DFT results

Within r2SCAN, B2 PdCu is found to have an a-axis lattice constant of 2.984 Å. As measured, it has a = 2.995 Å (CsCl type (B2)).

Within r2SCAN, Cd3 S1 Se1 Te1 (space group Imm2, No. 44) is found to have an a-axis lattice constant of 4.395 Å, a lattice parameter b of 4.396 Å, a unit-cell edge length c of 18.42 Å, a ρ of 5.373 g cm⁻³, a nearest-neighbor distance averaged over all atoms of 2.647 Å and an average distance from Cd to its 4 nearest neighbors of 2.684 Å.

Within PBEsol, ferroelectric LiNbO3 (space group R3c) is found to have an a-axis lattice constant of 5.134 Å and a unit-cell edge length c of 13.82 Å. Experimentally, it has a = 5.148, c = 13.848 Å (powder XRD).

Within r2SCAN, ordered Cd₀.₇₅Hg₀.₂₅Se₀.₇₅Te₀.₂₅ (space group P3m1, No. 156) is found to have an a-axis lattice constant of 4.421 Å and a unit-cell edge length c of 14.41 Å.

Zn substituting for Pt (site 5 of 7) in Ag5 Pt7 (space group Cm, No. 8) (1 in 21) was studied in r2SCAN, where its a-axis lattice constant equals 9.333 Å, its lattice parameter b equals 2.783 Å, its unit-cell edge length c equals 14.91 Å, its mean dopant-site bond length (CN = 12) equals 2.804 Å and its relative variation of the volume per atom equals -0.206 %.

Zn substituting for Au in As1 Au1 K1 Rb1 (space group Ama2, No. 40) (1 in 8) was studied in r2SCAN, where its a-axis lattice constant equals 6.247 Å, its lattice parameter b equals 7.810 Å, its unit-cell edge length c equals 10.23 Å, its mean dopant-site bond length (CN = 2) equals 2.389 Å and its relative variation of the volume per atom equals -0.416 %.

Within r2SCAN, Hf substituting for Sc in Ag3 Mg2 Sc2 (space group R-3m, No. 166) (1 in 8) is found to have an a-axis lattice constant of 4.825 Å, a unit-cell edge length c of 21.32 Å, a mean dopant-site bond length (CN = 10) of 2.990 Å and a relative variation of the volume per atom of -0.201 %.

Within r2SCAN+D3(BJ), Sn substituting for As in As1 S3 Sc1 (space group Pnma, No. 62) (1 in 8) is found to have an a-axis lattice constant of 9.515 Å, a lattice parameter b of 3.639 Å, a unit-cell edge length c of 12.70 Å, a mean dopant-site bond length (CN = 3) of 2.574 Å and a relative variation of the volume per atom of -0.293 %.

Ir4 Mn1 Si3 Y2 (space group P-4m2, No. 115) was studied in r2SCAN (remark: not the ground state), where its a-axis lattice constant equals 4.064 Å and its unit-cell edge length c equals 10.19 Å.

Si substituting for B (5-fold site) in CsB3H8 (space group Cmcm) (1 in 18) was studied in HSE06, where its a-axis lattice constant equals 7.661 Å, its lattice parameter b equals 8.672 Å, its unit-cell edge length c equals 9.334 Å, its mean dopant-site bond length (CN = 2) equals 1.499 Å and its relative variation of the volume per atom equals 5.756 %.

Within r2SCAN, Ge1 Rh1 Sc2 Si1 (space group C2/m, No. 12) is found to have an a-axis lattice constant of 10.12 Å, a lattice parameter b of 4.047 Å, a unit-cell edge length c of 9.619 Å, a ρ of 5.617 g cm⁻³, a nearest-neighbor distance averaged over all atoms of 2.558 Å and a β (conventional cell) of 118.3 °.

Hf substituting for Y in Ag1 Ge4 Ni3 Y2 (space group C222, No. 21) (1 in 6) was studied in r2SCAN, where its a-axis lattice constant equals 5.761 Å, its lattice parameter b equals 5.793 Å, its unit-cell edge length c equals 9.824 Å, its mean dopant-site bond length (CN = 17) equals 3.141 Å and its relative variation of the volume per atom equals -1.417 %.